Q: What does HISS give for InAlSb$_{2}$ (space group Pm, #6)?
A: The calculated widest gap near the Fermi level is 1.680 eV and the calculated gap between filled and empty levels is 1.680 eV.

Q: What does HSE give for InGa7P2As6 (space group P1)?
A: The calculated widest gap near the Fermi level is 1.219 eV and the calculated gap between filled and empty levels is 1.219 eV.

Q: What does HSE03 give for Sn substituting for Ge in Rb2CdGe (space group Cmcm) (1 in 8)?
A: The calculated widest gap near the Fermi level is 0.431 eV and the calculated gap between filled and empty levels is 0.431 eV.

Task: estimate the HSE result for Al substituting for Zn in Mg4Zn3O7 (space group R3) (1 in 6).
Answer: calculated widest gap near the Fermi level 4.012 eV and calculated gap between filled and empty levels 0.000 eV

Q: What does r²SCAN+rVV10 give for Fe$_{2}$Ge$_{3}$ (space group P-4c2, #116)?
A: The calculated widest gap near the Fermi level is 0.286 eV and the calculated gap between filled and empty levels is 0.286 eV.

Q: What does r²SCAN give for $\mathrm{F_{O}}$ (6-fold site) in RbSr$_{2}$BiO$_{5}$ (space group Immm, #71) (1 out of 20)?
A: The calculated widest gap near the Fermi level is 1.494 eV and the calculated gap between filled and empty levels is 0.000 eV.

Q: What does optB88-vdW give for Hf2SSe3 (space group P2/m)?
A: The calculated widest gap near the Fermi level is 0.529 eV and the calculated gap between filled and empty levels is 0.529 eV.
As measured, Hf2SSe3 (alloy, P-3m1) has a band gap of 1.35 eV (300 K, optical absorption edge).

Q: What does r²SCAN+rVV10 give for Mo$_{2}$Se$_{3}$Te (space group R3m, #160)?
A: The calculated widest gap near the Fermi level is 0.703 eV and the calculated gap between filled and empty levels is 0.703 eV.
In experiments on Mo2Se3Te (alloy, P63/mmc), the optical gap is 1.42 eV (1 layer, photoluminescence peak).